1. Ce(HCO2)3 (space group No. 160): r²SCAN+U spacing between the uppermost valence band and the next one of like spin 2.05 eV, separation of the valence-band edges of the two spin channels 2.12 eV
2. Mn2Zr3Se8 (space group C2/m): r²SCAN+rVV10 bulk/shear modulus ratio 1.75, speed of sound (longitudinal) 3.79 km/s, transverse elastic wave velocity vt 2.15 km/s, average elastic wave velocity vm 2.40 km/s, characteristic Debye temperature Θ 246 K, minimum lattice thermal conductivity 0.54 W m-1 K-1
3. C14H18Br2N2 (space group No. 1): r²SCAN+rVV10 atomic volume 10 Å³/atom; vs experimental value: volume = 10.66 Å³/atom (298 K, diffraction)
4. Cl8 Fe2 Sn1 (space group No. 12): r²SCAN+U+rVV10 heat of formation -1.0 eV/atom